Relaxed structures from a DFT study of interstitial Ru in GaSb (F-43m)

They can include metastable forms and reference structures, such as a clean host or a free molecule. Learned potentials proposed many of the starting structures, and made any amorphous part.

A periodic cell (Ga27RuSb27, charge +2), relaxed in r2SCAN+rVV10:
55
Lattice="9.157 0 -9.157 0 9.157 -9.157 9.157 9.157 0" pbc="T T T"
Sb 16.707 16.833 -16.884
Sb 10.642 10.696 -16.808
Sb 13.636 13.784 -16.797
Ga 12.19 9.194 -15.296
Ga 9.188 6.333 -15.234
Ga 15.061 12.204 -15.189
Sb 7.62 10.695 -13.787
Sb 10.645 13.723 -13.785
Sb 16.723 13.814 -13.785
Sb 13.672 16.851 -13.787
Sb 10.762 7.687 -13.671
Sb 13.679 10.613 -13.653
Ga 9.134 9.192 -12.242
Ga 12.197 12.252 -12.235
Ga 15.19 15.352 -12.249
Sb 10.782 10.608 -10.754
Sb 16.731 10.746 -10.75
Sb 4.524 10.758 -10.75
Sb 7.639 13.778 -10.792
Sb 10.646 16.851 -10.757
Sb 10.616 4.626 -10.733
Sb 7.591 7.689 -10.73
Sb 13.7 13.797 -10.73
Sb 13.863 7.452 -10.573
Ga 9.244 12.19 -9.366
Ga 18.286 9.236 -9.26
Ga 12.131 3.089 -9.226
Ga 9.09 6.139 -9.209
Ga 12.264 9.093 -9.174
Ga 6.028 9.217 -9.248
Ga 15.217 12.265 -9.214
Ga 12.18 15.35 -9.237
Ru 6.2 15.093 -9.074
Sb 7.582 4.614 -7.687
Sb 4.545 7.69 -7.683
Sb 10.597 7.684 -7.695
Sb 13.681 10.746 -7.698
Sb 7.555 10.782 -7.716
Sb 10.64 13.811 -7.706
Ga 7.65 13.742 -7.636
Ga 9.1 3.083 -6.171
Ga 6.061 6.141 -6.178
Ga 9.101 9.263 -6.17
Ga 12.096 6.214 -6.116
Ga 15.175 9.233 -6.147
Ga 12.139 12.251 -6.148
Sb 4.538 4.623 -4.655
Sb 7.578 7.685 -4.673
Sb 10.633 10.73 -4.637
Ga 9.157 6.213 -3.174
Ga 6.053 3.088 -3.144
Ga 12.168 9.232 -3.108
Ga 9.123 12.254 -3.131
Ga 3.094 6.104 -3.021
Ga 6.095 9.096 -3.011

A periodic cell (Ga27RuSb27, atomic moments summing to 1.4 μB), relaxed in r2SCAN+rVV10 with forces of up to 0.14 eV/Å left:
55
Lattice="9.157 0 -9.157 0 9.157 -9.157 9.157 9.157 0" pbc="T T T"
Sb 16.715 16.852 -16.869
Sb 10.63 10.705 -16.816
Sb 13.669 13.709 -16.844
Ga 9.178 6.321 -15.253
Ga 12.177 9.204 -15.293
Ga 15.112 12.179 -15.214
Sb 7.617 10.715 -13.787
Sb 10.637 13.777 -13.777
Sb 16.731 13.819 -13.783
Sb 13.69 16.846 -13.801
Sb 10.737 7.688 -13.693
Sb 13.675 10.653 -13.679
Ga 12.186 12.271 -12.251
Ga 18.266 12.262 -12.275
Ga 12.252 6.148 -12.187
Ga 15.214 9.124 -12.195
Ga 9.141 9.205 -12.249
Ga 15.2 15.332 -12.246
Sb 4.518 10.729 -10.752
Sb 10.763 10.656 -10.757
Sb 10.643 4.622 -10.741
Sb 7.598 7.689 -10.734
Sb 16.742 10.723 -10.748
Sb 7.541 13.757 -10.745
Sb 13.712 13.792 -10.722
Sb 10.64 16.844 -10.741
Sb 13.854 7.505 -10.61
Ga 9.201 12.197 -9.333
Ga 12.133 3.062 -9.213
Ga 9.114 6.139 -9.214
Ga 12.257 9.112 -9.217
Ga 6.047 9.21 -9.225
Ga 18.28 9.219 -9.216
Ga 15.224 12.238 -9.207
Ga 12.189 15.328 -9.227
Ru 6.147 15.153 -9.076
Sb 7.586 4.619 -7.686
Sb 4.54 7.69 -7.676
Sb 10.639 7.676 -7.696
Sb 13.684 10.723 -7.686
Sb 7.583 10.75 -7.707
Ga 7.596 13.801 -7.664
Sb 10.643 13.817 -7.706
Ga 9.118 3.097 -6.157
Ga 6.064 6.144 -6.158
Ga 12.164 6.164 -6.162
Ga 9.115 9.222 -6.171
Ga 12.153 12.266 -6.171
Ga 15.224 9.23 -6.148
Sb 4.535 4.618 -4.636
Sb 7.586 7.686 -4.643
Sb 10.634 10.74 -4.644
Ga 6.059 3.068 -3.132
Ga 9.099 6.174 -3.098
Ga 12.158 9.21 -3.123

A periodic cell (Ga64RuSb64, charge +2), relaxed in r2SCAN+rVV10:
129
Lattice="-12.2093 0 12.2093 0 12.2093 12.2093 -12.2093 12.2093 0" pbc="T T T"
Ga -6.106 6.1 0.015
Ga -9.157 9.154 0.009
Ga -0.035 3.031 3.028
Ga -9.179 12.208 3.029
Ga -6.099 3.049 3.062
Ga -9.149 6.1 3.06
Ga -3.057 6.097 3.064
Ga -6.105 9.145 3.06
Ga -12.2 9.154 3.052
Ga -15.25 12.2 3.062
Sb -4.577 4.573 4.586
Sb -7.625 7.622 4.583
Sb -10.672 10.678 4.583
Sb -13.728 13.723 4.612
Ga -9.146 3.05 6.109
Ga -12.194 6.101 6.103
Ga -6.101 6.099 6.109
Ga -0.035 6.137 6.134
Ga -9.149 9.145 6.104
Ga -15.228 9.156 6.114
Ga -3.062 9.162 6.122
Ga -18.31 12.212 6.108
Ga -12.208 12.176 6.115
Ga -15.268 15.256 6.111
Ga -9.322 15.177 6.205
Sb -7.623 4.574 7.633
Sb -10.674 7.624 7.632
Sb -4.571 7.614 7.638
Sb -7.627 10.679 7.624
Sb -16.773 13.717 7.644
Sb -13.728 16.758 7.645
Sb -13.718 10.667 7.657
Sb -10.718 13.611 7.753
Ga -6.087 9.163 9.147
Ga -18.306 15.256 9.149
Ga -15.182 6.062 9.235
Ga -9.145 6.098 9.152
Ga -12.186 9.136 9.177
Ga -18.303 9.154 9.19
Ga -0.011 9.175 9.174
Ga -9.115 12.128 9.242
Ga -21.356 12.199 9.167
Ga -15.246 12.2 9.171
Ga -3.041 12.204 9.169
Ga -12.206 15.25 9.19
Ga -15.25 18.313 9.168
Ga -9.183 18.342 9.169
Sb -10.683 4.581 10.673
Sb -13.672 7.618 10.744
Sb -7.627 7.634 10.674
Sb -16.759 10.666 10.699
Sb -4.579 10.686 10.685
Sb -19.806 13.724 10.69
Sb -13.713 13.709 10.703
Sb -7.625 13.743 10.693
Sb -16.771 16.757 10.689
Sb -10.675 16.783 10.692
Sb -13.728 19.834 10.69
Sb -10.667 10.615 10.751
Ga -9.18 3.035 12.176
Ga -6.073 6.138 12.172
Ga -15.24 9.135 12.231
Ga -3.034 9.176 12.197
Ga -18.302 12.176 12.21
Ga -12.183 12.186 12.234
Ga -6.088 12.219 12.212
Ga -0.005 12.206 12.203
Ga -3.061 15.245 12.213
Ga -15.226 15.25 12.211
Ga -9.149 15.265 12.224
Ga -12.201 18.316 12.217
Ga -12.139 6.093 12.278
Ga -9.142 9.081 12.284
Sb -13.743 4.581 13.734
Sb -16.786 7.624 13.744
Sb -13.665 10.613 13.749
Sb -19.834 10.677 13.746
Sb -7.633 10.691 13.733
Sb -16.664 13.613 13.699
Sb -22.901 13.741 13.726
Sb -10.674 13.736 13.743
Sb -19.837 16.796 13.711
Sb -13.725 16.783 13.742
Sb -7.625 16.783 13.747
Sb -10.674 19.835 13.744
Sb -16.776 19.856 13.718
Sb -13.727 22.893 13.744
Sb -4.569 13.726 13.759
Sb -10.505 7.447 13.91
Ga -18.214 15.178 15.094
Ga -6.074 9.193 15.227
Ga -15.25 18.342 15.236
Ga -12.132 9.08 15.275
Ga -15.176 12.128 15.3
Ga -9.146 12.216 15.272
Ga -12.195 15.265 15.269
Ru -21.214 18.165 15.421
Sb -13.744 7.634 16.791
Sb -16.793 10.679 16.791
Sb -10.685 10.692 16.785
Sb -13.725 13.743 16.793
Sb -7.623 13.736 16.794
Sb -19.853 13.755 16.774
Ga -19.79 16.743 16.835
Sb -22.922 16.785 16.793
Sb -16.795 16.805 16.772
Sb -10.671 16.783 16.793
Sb -13.724 19.834 16.791
Sb -19.84 19.875 16.778
Sb -16.775 22.883 16.819
Ga -9.19 9.189 18.336
Ga -18.302 12.224 18.325
Ga -12.207 12.219 18.331
Ga -15.269 15.25 18.329
Ga -18.23 18.486 18.399
Sb -13.734 10.686 19.839
Sb -16.779 13.73 19.848
Sb -10.658 13.727 19.848
Sb -19.856 16.806 19.833
Sb -13.723 16.784 19.832
Sb -19.809 22.879 19.849
Sb -22.908 19.856 19.85
Sb -16.668 19.876 19.958
Ga -12.205 15.245 21.357
Ga -18.299 15.251 21.358
Sb -13.733 13.739 22.895
Sb -16.794 16.784 22.903
Sb -19.836 19.834 22.904
Sb -22.884 22.892 22.9

A periodic cell (Ga64RuSb64, charge +1, atomic moments summing to 0.7 μB), relaxed in r2SCAN+rVV10:
129
Lattice="-12.2093 0 12.2093 0 12.2093 12.2093 -12.2093 12.2093 0" pbc="T T T"
Ga -6.097 6.102 0.018
Ga -9.151 9.154 0.01
Ga -0.025 3.021 3.036
Ga -9.174 12.209 3.034
Ga -6.089 3.043 3.074
Ga -9.143 6.099 3.066
Ga -3.039 6.092 3.07
Ga -6.098 9.144 3.061
Ga -12.199 9.153 3.057
Ga -15.243 12.196 3.075
Sb -4.562 4.569 4.595
Sb -7.616 7.621 4.591
Sb -10.668 10.677 4.587
Sb -13.719 13.719 4.611
Ga -9.135 3.043 6.121
Ga -12.191 6.1 6.11
Ga -6.092 6.093 6.117
Ga -0.003 6.108 6.105
Ga -9.147 9.143 6.11
Ga -15.211 9.163 6.132
Ga -3.052 9.151 6.118
Ga -18.287 12.217 6.127
Ga -12.199 12.18 6.125
Ga -15.245 15.256 6.12
Ga -9.32 15.186 6.178
Sb -7.611 4.566 7.647
Sb -10.665 7.618 7.643
Sb -4.562 7.611 7.645
Sb -7.623 10.678 7.63
Sb -13.712 16.769 7.646
Sb -13.7 10.67 7.673
Sb -10.706 13.628 7.748
Sb -16.756 13.729 7.655
Ga -9.14 6.089 9.168
Ga -12.173 9.135 9.194
Ga -18.284 9.162 9.205
Ga -6.09 9.15 9.155
Ga -9.117 12.137 9.241
Ga -21.342 12.195 9.176
Ga -15.235 12.203 9.182
Ga -3.039 12.198 9.168
Ga -18.293 15.252 9.169
Ga -12.201 15.255 9.192
Ga -15.247 18.3 9.173
Ga -12.211 21.367 9.162
Ga -15.165 6.065 9.251
Sb -10.682 4.569 10.682
Sb -7.625 7.63 10.69
Sb -16.741 10.667 10.716
Sb -4.579 10.681 10.686
Sb -19.802 13.71 10.689
Sb -13.705 13.717 10.71
Sb -7.618 13.746 10.696
Sb -16.772 16.767 10.707
Sb -10.668 16.788 10.696
Sb -13.73 19.834 10.689
Sb -13.65 7.609 10.765
Sb -10.655 10.62 10.761
Ga -9.17 3.004 12.165
Ga -6.106 6.103 12.206
Ga -15.221 9.134 12.244
Ga -3.049 9.156 12.206
Ga -18.289 12.178 12.216
Ga -12.177 12.193 12.24
Ga -6.087 12.216 12.218
Ga -3.055 15.245 12.217
Ga -15.223 15.254 12.215
Ga -9.143 15.269 12.229
Ga -12.2 18.319 12.219
Ga -12.216 24.396 12.202
Ga -12.111 6.097 12.304
Ga -9.143 9.078 12.301
Sb -13.734 4.572 13.736
Sb -19.828 10.678 13.748
Sb -7.62 10.686 13.744
Sb -16.662 13.623 13.708
Sb -22.906 13.724 13.719
Sb -19.883 16.757 13.707
Sb -13.721 16.787 13.75
Sb -16.799 19.848 13.728
Sb -10.668 19.834 13.748
Sb -13.734 22.882 13.744
Sb -16.772 7.62 13.752
Sb -13.654 10.62 13.761
Sb -10.663 13.737 13.754
Sb -4.561 13.722 13.764
Sb -7.611 16.781 13.757
Sb -10.496 7.451 13.924
Ga -18.233 15.176 15.089
Ga -15.255 18.344 15.24
Ga -12.116 9.078 15.271
Ga -6.073 9.191 15.265
Ga -15.175 12.133 15.298
Ga -9.139 12.208 15.281
Ga -12.19 15.267 15.276
Ru -21.183 18.18 15.426
Sb -22.907 16.785 16.748
Sb -13.727 7.633 16.793
Sb -16.786 10.678 16.794
Sb -10.678 10.687 16.798
Sb -13.722 13.745 16.799
Sb -7.611 13.726 16.806
Sb -19.848 13.755 16.776
Ga -19.765 16.801 16.844
Sb -16.803 16.812 16.774
Sb -10.66 16.78 16.805
Sb -13.722 19.833 16.797
Sb -19.846 19.907 16.815
Sb -16.761 22.886 16.83
Ga -18.305 12.219 18.321
Ga -12.2 12.217 18.332
Ga -15.277 15.253 18.325
Ga -9.156 9.213 18.364
Ga -18.216 18.522 18.415
Sb -13.731 10.68 19.839
Sb -16.78 13.725 19.848
Sb -19.852 16.815 19.824
Sb -13.724 16.779 19.835
Sb -22.898 19.851 19.831
Sb -10.653 13.721 19.856
Sb -19.791 22.896 19.874
Sb -16.645 19.881 19.979
Ga -12.201 15.244 21.361
Ga -18.302 15.256 21.351
Ga -21.388 18.347 21.373
Sb -13.73 13.732 22.896
Sb -16.791 16.78 22.902
Sb -19.828 19.834 22.905
Sb -22.883 22.882 22.894

A periodic cell (Ga64RuSb64, atomic moments summing to 1.8 μB), relaxed in r2SCAN+rVV10 with forces of up to 0.12 eV/Å left:
129
Lattice="-12.2093 0 12.2093 0 12.2093 12.2093 -12.2093 12.2093 0" pbc="T T T"
Ga -9.159 9.156 0
Ga -3.053 0 3.052
Ga 0 3.051 3.053
Ga -3.055 6.104 3.054
Ga -12.209 9.157 3.053
Ga -6.106 9.156 3.054
Ga -9.158 12.209 3.052
Sb -4.58 4.578 4.579
Sb -7.634 7.629 4.575
Sb -10.684 10.685 4.579
Sb -13.735 13.735 4.578
Ga -9.159 3.052 6.106
Ga -12.209 6.107 6.108
Ga -6.105 6.104 6.104
Ga -9.16 9.153 6.104
Ga -3.054 9.156 6.105
Ga -18.314 12.209 6.107
Ga -12.218 12.199 6.101
Ga -6.106 12.209 6.106
Ga -15.262 15.257 6.106
Ga -12.208 18.309 6.109
Sb -7.631 4.58 7.632
Sb -10.685 7.634 7.634
Sb -4.577 7.629 7.633
Sb -13.738 10.685 7.627
Sb -7.632 10.681 7.631
Sb -16.789 13.735 7.634
Sb -10.682 13.737 7.606
Sb -13.731 16.779 7.637
Ga -9.153 12.207 9.147
Ga -9.156 -0.001 9.157
Ga -12.211 3.054 9.157
Ga -15.26 6.107 9.159
Ga -9.158 6.105 9.159
Ga -18.314 9.158 9.16
Ga -12.217 9.164 9.151
Ga -6.105 9.154 9.159
Ga -0.001 9.156 9.159
Ga -15.261 12.202 9.151
Ga -3.053 12.209 9.158
Ga -18.314 15.261 9.159
Ga -12.204 15.255 9.167
Ga -15.259 18.31 9.161
Sb -10.684 4.579 10.684
Sb -13.733 7.634 10.684
Sb -7.632 7.633 10.686
Sb -16.789 10.686 10.684
Sb -10.686 10.674 10.687
Sb -4.581 10.686 10.685
Sb -19.842 13.737 10.684
Sb -13.765 13.742 10.693
Ru -10.715 13.738 10.738
Sb -7.614 13.734 10.681
Sb -16.789 16.79 10.687
Sb -10.688 16.818 10.685
Sb -13.736 19.842 10.687
Ga -9.157 3.053 12.211
Ga -12.21 6.103 12.21
Ga -6.106 6.106 12.21
Ga -15.267 9.152 12.207
Ga -9.149 9.163 12.218
Ga -3.054 9.157 12.208
Ga -18.315 12.21 12.21
Ga -12.229 12.206 12.236
Ga -6.105 12.201 12.218
Ga -0.002 12.207 12.211
Ga -15.265 15.277 12.228
Ga -9.171 15.255 12.211
Ga -3.053 15.26 12.209
Ga -12.222 18.316 12.223
Ga -6.11 18.308 12.207
Sb -13.737 4.58 13.737
Sb -16.793 7.629 13.736
Sb -10.684 7.634 13.733
Sb -19.841 10.685 13.736
Sb -13.738 10.674 13.741
Sb -7.626 10.683 13.741
Sb -22.893 13.737 13.735
Sb -16.79 13.738 13.738
Sb -4.578 13.736 13.734
Sb -19.839 16.792 13.738
Sb -13.745 16.802 13.748
Sb -7.637 16.778 13.731
Sb -16.79 19.844 13.737
Sb -10.685 19.843 13.736
Sb -13.738 22.892 13.738
Sb -10.693 13.739 13.778
Ga -9.159 6.106 15.26
Ga -12.205 9.152 15.268
Ga -15.261 12.214 15.262
Ga -9.147 12.199 15.267
Ga -18.316 15.261 15.263
Ga -12.228 15.278 15.27
Ga -6.107 15.256 15.262
Ga -15.27 18.322 15.272
Ga -9.162 18.308 15.258
Ga -18.313 21.364 15.268
Sb -13.735 7.629 16.792
Sb -16.787 10.687 16.787
Sb -10.682 10.685 16.791
Sb -19.84 13.736 16.789
Sb -13.738 13.739 16.792
Sb -7.632 13.735 16.793
Sb -22.891 16.79 16.787
Sb -16.79 16.789 16.791
Sb -10.687 16.79 16.791
Sb -19.842 19.841 16.79
Sb -13.736 19.845 16.791
Sb -16.788 22.895 16.789
Ga -9.159 9.157 18.316
Ga -12.21 12.21 18.315
Ga -21.355 15.273 18.311
Ga -15.265 15.261 18.318
Ga -18.313 18.316 18.314
Ga -15.265 21.366 18.315
Sb -13.736 10.684 19.841
Sb -16.791 13.736 19.843
Sb -10.684 13.737 19.843
Sb -19.838 16.793 19.838
Sb -13.737 16.791 19.84
Sb -22.892 19.841 19.842
Sb -16.789 19.842 19.841
Sb -19.84 22.893 19.84
Ga -18.316 15.271 21.358
Ga -21.355 18.315 21.356
Sb -13.735 13.736 22.893
Sb -16.787 16.789 22.891
Sb -19.84 19.843 22.893
Sb -22.893 22.894 22.893

A periodic cell (Ga27RuSb27, atomic moments summing to 1.6 μB), relaxed in r2SCAN+rVV10:
55
Lattice="9.157 0 -9.157 0 9.157 -9.157 9.157 9.157 0" pbc="T T T"
Ga 15.22 15.21 -18.283
Sb 10.731 10.597 -16.948
Sb 13.69 13.694 -16.76
Sb 16.761 16.747 -16.779
Ru 11.433 11.429 -14.554
Sb 13.87 10.639 -13.777
Sb 7.646 10.681 -13.761
Sb 10.691 7.592 -13.738
Sb 16.806 13.742 -13.739
Sb 10.647 13.928 -13.722
Sb 13.751 16.81 -13.747
Ga 12.16 12.237 -12.258
Ga 9.166 9.145 -12.227
Ga 15.261 15.261 -12.228
Sb 10.676 4.566 -10.708
Sb 7.631 7.624 -10.693
Sb 13.707 7.586 -10.666
Sb 4.59 10.665 -10.724
Sb 10.692 10.682 -10.708
Sb 16.775 10.668 -10.695
Sb 7.585 13.683 -10.656
Sb 13.724 13.718 -10.737
Sb 10.668 16.775 -10.69
Ga 9.17 6.099 -9.173
Ga 6.109 9.16 -9.174
Ga 12.206 9.165 -9.171
Ga 9.179 12.185 -9.171
Ga 15.26 12.219 -9.185
Ga 12.211 15.242 -9.187
Sb 7.655 4.562 -7.653
Sb 4.594 7.608 -7.663
Sb 10.676 7.652 -7.657
Sb 7.651 10.673 -7.655
Sb 13.747 10.682 -7.654
Sb 10.692 13.723 -7.65
Ga 6.113 0.008 -6.115
Ga 9.17 3.092 -6.091
Ga 6.114 6.08 -6.124
Ga 12.214 6.168 -6.12
Ga 3.084 9.071 -6.099
Ga 9.149 9.144 -6.105
Ga 6.165 12.218 -6.129
Ga 12.218 12.194 -6.124
Ga 9.174 15.243 -6.115
Sb 4.587 4.56 -4.597
Sb 7.606 7.623 -4.589
Sb 10.683 10.675 -4.597
Ga 6.109 3.019 -3.088
Ga 3.053 6.068 -3.069
Ga 12.193 9.141 -3.066
Ga 9.153 12.183 -3.065
Ga 9.055 6.115 -2.976
Ga 6.094 9.094 -3.003
Ga 3.071 3.043 -0.069
Ga 9.089 9.094 -0.023

A periodic cell (Ga27RuSb27, charge -1, atomic moments summing to 0.7 μB), relaxed in r2SCAN+rVV10 with forces of up to 0.21 eV/Å left:
55
Lattice="9.157 0 -9.157 0 9.157 -9.157 9.157 9.157 0" pbc="T T T"
Sb 13.882 13.622 -16.944
Sb 10.694 10.833 -16.631
Sb 16.614 16.822 -16.6
Ga 12.376 15.123 -15.456
Ga 9.203 12.419 -15.066
Sb 16.973 13.617 -13.861
Sb 13.858 10.541 -13.84
Sb 10.689 7.63 -13.741
Sb 7.631 10.725 -13.693
Sb 10.986 13.861 -13.622
Sb 13.65 16.522 -13.617
Ga 15.493 15.126 -12.35
Ga 12.342 12.015 -12.328
Ga 9.16 9.158 -12.203
Ga 6.098 12.215 -12.158
Ga 9.286 15.388 -12.087
Ga 12.05 18.159 -12.023
Ru 11.783 15.696 -11.772
Sb 13.643 13.864 -10.975
Sb 10.696 4.571 -10.677
Sb 7.646 7.583 -10.723
Sb 13.754 7.627 -10.675
Sb 4.551 10.597 -10.725
Sb 10.746 10.668 -10.722
Sb 16.622 10.847 -10.675
Sb 7.712 13.754 -10.73
Sb 10.216 17.128 -10.265
Ga 12.083 15.417 -9.294
Ga 5.919 3.276 -9.164
Ga 6.099 9.101 -9.19
Ga 3.061 12.146 -9.204
Ga 9.213 12.201 -9.197
Ga 6.205 15.274 -9.211
Ga 9.167 6.103 -9.141
Ga 12.23 9.158 -9.137
Ga 8.761 0.42 -8.75
Sb 4.56 7.577 -7.684
Sb 7.723 10.586 -7.705
Sb 10.744 13.767 -7.71
Sb 7.63 4.594 -7.606
Sb 10.753 7.577 -7.622
Sb 13.705 10.73 -7.6
Ga 0.069 6.119 -6.187
Ga 3.056 9.1 -6.159
Ga 6.207 12.12 -6.184
Ga 6.106 6.127 -6.094
Ga 9.213 9.098 -6.085
Ga 12.155 12.219 -6.081
Ga 5.909 0.038 -5.882
Sb 4.584 4.572 -4.577
Sb 7.691 7.579 -4.552
Sb 10.738 10.592 -4.526
Ga 3.069 6.097 -3.055
Ga 0.064 2.982 -3.03
Ga 6.175 9.097 -3.04

A periodic cell (Ga27RuSb27, atomic moments summing to 1.8 μB), relaxed in r2SCAN+rVV10 with forces of up to 0.20 eV/Å left:
55
Lattice="9.157 0 -9.157 0 9.157 -9.157 9.157 9.157 0" pbc="T T T"
Sb 10.683 10.686 -16.787
Sb 13.717 13.742 -16.794
Sb 16.796 16.808 -16.781
Ga 12.213 15.265 -15.253
Ga 15.26 12.208 -15.247
Sb 10.677 7.631 -13.739
Sb 7.634 10.686 -13.737
Sb 13.74 10.684 -13.73
Sb 10.688 13.736 -13.732
Sb 16.802 13.753 -13.713
Sb 13.73 16.795 -13.735
Ga 6.092 6.115 -12.208
Ga 12.209 6.105 -12.202
Ga 9.154 9.152 -12.206
Ga 12.215 12.216 -12.205
Ga 9.168 15.269 -12.206
Sb 10.682 4.578 -10.678
Sb 7.628 7.631 -10.679
Sb 13.747 7.633 -10.681
Sb 4.577 10.683 -10.688
Sb 10.688 10.679 -10.686
Sb 16.79 10.689 -10.681
Sb 7.638 13.74 -10.709
Sb 13.737 13.742 -10.683
Sb 10.684 16.797 -10.687
Ga 6.102 3.051 -9.152
Ga 9.159 6.106 -9.151
Ga 12.214 9.149 -9.151
Ga 6.09 9.153 -9.165
Ga 3.052 12.196 -9.162
Ga 9.173 12.197 -9.169
Ga 6.117 15.264 -9.156
Ga 12.205 15.27 -9.165
Ru 7.63 13.708 -7.685
Sb 7.632 4.58 -7.634
Sb 4.576 7.63 -7.631
Sb 10.686 7.637 -7.627
Sb 7.629 10.662 -7.633
Sb 13.732 10.685 -7.629
Sb 10.709 13.748 -7.626
Ga 6.094 0.002 -6.092
Ga 3.054 3.044 -6.091
Ga 9.158 3.054 -6.102
Ga 6.107 6.102 -6.105
Ga 3.055 9.157 -6.102
Ga 9.161 9.159 -6.093
Ga 9.155 15.253 -6.115
Sb 4.58 4.585 -4.578
Sb 7.63 7.632 -4.576
Sb 10.685 10.682 -4.578
Ga 6.095 3.04 -3.056
Ga 12.205 9.154 -3.053
Ga 0.01 3.04 -3.047
Ga 6.117 9.156 -3.048
Ga 0.008 0.003 -0.004

A periodic cell (Ga27RuSb27, charge +2), relaxed in HSE06:
55
Lattice="9.157 0 -9.157 0 9.157 -9.157 9.157 9.157 0" pbc="T T T"
Sb 16.702 16.822 -16.887
Sb 10.639 10.701 -16.818
Sb 13.652 13.782 -16.804
Ga 12.185 9.194 -15.302
Ga 9.19 6.337 -15.233
Ga 15.059 12.195 -15.185
Sb 7.612 10.699 -13.79
Sb 10.645 13.732 -13.785
Sb 16.726 13.814 -13.793
Sb 13.677 16.854 -13.788
Sb 10.767 7.688 -13.667
Sb 13.674 10.607 -13.65
Ga 15.189 15.35 -12.251
Ga 9.13 9.191 -12.248
Ga 12.196 12.253 -12.235
Sb 10.784 10.603 -10.758
Sb 16.73 10.746 -10.75
Sb 7.629 13.78 -10.776
Sb 10.646 16.855 -10.755
Sb 10.616 4.63 -10.734
Sb 7.592 7.689 -10.729
Sb 4.526 10.762 -10.748
Sb 13.701 13.796 -10.725
Sb 13.865 7.455 -10.573
Ga 9.247 12.185 -9.371
Ga 18.278 9.23 -9.261
Ga 12.132 3.092 -9.23
Ga 9.092 6.14 -9.206
Ga 12.269 9.087 -9.176
Ga 6.026 9.215 -9.246
Ga 15.218 12.26 -9.21
Ga 12.175 15.349 -9.237
Ru 6.195 15.1 -9.076
Sb 7.585 4.614 -7.686
Sb 4.543 7.687 -7.681
Sb 10.6 7.689 -7.695
Sb 13.678 10.745 -7.699
Sb 7.558 10.787 -7.716
Sb 10.632 13.809 -7.701
Ga 7.644 13.739 -7.64
Ga 9.102 3.084 -6.171
Ga 6.065 6.139 -6.178
Ga 15.175 9.229 -6.155
Ga 9.104 9.258 -6.167
Ga 12.107 6.217 -6.123
Ga 12.145 12.25 -6.148
Sb 4.537 4.629 -4.652
Sb 7.578 7.686 -4.671
Sb 10.636 10.733 -4.636
Ga 9.151 6.217 -3.164
Ga 6.05 3.091 -3.143
Ga 12.17 9.231 -3.107
Ga 9.122 12.251 -3.127
Ga 3.098 6.106 -3.016
Ga 6.096 9.091 -3.007

A periodic cell (Ga27RuSb27, charge +1, net moment 1 μB), relaxed in HSE06:
55
Lattice="9.157 0 -9.157 0 9.157 -9.157 9.157 9.157 0" pbc="T T T"
Sb 13.666 13.743 -16.899
Sb 16.719 16.883 -16.856
Sb 10.642 10.711 -16.809
Ga 12.186 9.2 -15.29
Ga 9.193 6.384 -15.228
Ga 15.055 12.195 -15.227
Sb 7.625 10.708 -13.789
Sb 10.65 13.769 -13.781
Sb 16.725 13.816 -13.812
Sb 13.679 16.851 -13.817
Sb 13.685 10.627 -13.654
Sb 10.788 7.686 -13.645
Ga 18.275 12.258 -12.291
Ga 15.189 15.352 -12.265
Ga 15.248 9.104 -12.159
Ga 9.142 9.197 -12.246
Ga 12.192 12.263 -12.243
Ga 12.285 6.123 -12.146
Sb 10.786 10.623 -10.752
Sb 4.508 10.72 -10.766
Sb 7.53 13.727 -10.77
Sb 10.632 4.621 -10.739
Sb 7.596 7.684 -10.734
Sb 16.743 10.749 -10.743
Sb 13.701 13.803 -10.725
Sb 10.608 16.847 -10.75
Sb 13.88 7.481 -10.556
Ga 9.207 12.182 -9.383
Ga 12.126 3.05 -9.233
Ga 9.108 6.138 -9.21
Ga 12.275 9.099 -9.182
Ga 6.031 9.209 -9.24
Ga 18.282 9.242 -9.215
Ga 15.22 12.263 -9.208
Ga 12.16 15.351 -9.238
Ru 6.217 15.134 -9.065
Sb 7.59 4.62 -7.682
Sb 4.538 7.682 -7.677
Sb 10.62 7.683 -7.694
Sb 7.564 10.777 -7.713
Sb 13.682 10.75 -7.685
Sb 10.61 13.811 -7.707
Ga 7.655 13.804 -7.634
Ga 9.118 3.097 -6.157
Ga 6.059 6.135 -6.164
Ga 12.158 6.171 -6.176
Ga 9.099 9.234 -6.171
Ga 12.135 12.257 -6.154
Ga 6.055 0.091 -6.144
Sb 7.578 7.68 -4.652
Sb 4.531 4.617 -4.64
Sb 10.628 10.726 -4.643
Ga 6.041 3.042 -3.156
Ga 9.093 6.165 -3.115
Ga 12.147 9.188 -3.122

A periodic cell (Ga27RuSb27, net moment 2 μB), relaxed in HSE06 with forces of up to 0.22 eV/Å left:
55
Lattice="9.157 0 -9.157 0 9.157 -9.157 9.157 9.157 0" pbc="T T T"
Sb 10.69 10.687 -16.794
Sb 13.742 13.732 -16.8
Sb 16.794 16.789 -16.796
Ga 12.213 9.168 -15.265
Ga 9.166 12.201 -15.268
Ga 12.214 15.264 -15.251
Ga 18.311 15.265 -15.265
Ga 15.275 18.312 -15.274
Sb 10.693 7.629 -13.744
Sb 7.627 10.688 -13.741
Sb 13.752 10.685 -13.745
Sb 10.657 13.748 -13.727
Ru 13.662 13.747 -13.655
Sb 16.798 13.729 -13.738
Sb 13.73 16.822 -13.732
Ga 9.15 9.143 -12.23
Ga 12.185 12.19 -12.184
Ga 9.155 15.272 -12.194
Ga 15.237 15.251 -12.215
Sb 10.686 4.582 -10.686
Sb 7.624 7.616 -10.703
Sb 13.742 7.635 -10.691
Sb 4.585 10.683 -10.683
Sb 10.675 10.658 -10.687
Sb 16.796 10.683 -10.683
Sb 7.632 13.737 -10.678
Sb 10.682 16.795 -10.677
Sb 13.723 13.738 -10.647
Ga 9.151 6.098 -9.16
Ga 6.104 9.138 -9.167
Ga 12.221 9.148 -9.156
Ga 0.006 9.159 -9.155
Ga 9.165 12.208 -9.163
Ga 15.273 12.197 -9.158
Ga 3.038 6.112 -9.147
Sb 7.647 10.66 -7.652
Sb 7.631 4.57 -7.629
Sb 4.574 7.634 -7.628
Sb 10.69 7.618 -7.637
Sb 13.739 10.683 -7.632
Sb 10.676 13.736 -7.628
Ga 3.056 3.051 -6.106
Ga 6.111 6.106 -6.109
Ga 9.168 9.142 -6.106
Ga 6.135 12.194 -6.132
Sb 4.585 4.581 -4.588
Sb 7.633 7.634 -4.577
Sb 10.681 10.684 -4.584
Ga 6.106 3.055 -3.054
Ga 3.059 6.101 -3.056
Ga 6.115 9.165 -3.052
Ga 3.041 0.01 -3.041
Ga 0.005 3.045 -3.047
Ga 3.052 3.047 -0.006
Ga 6.11 6.11 -0.001
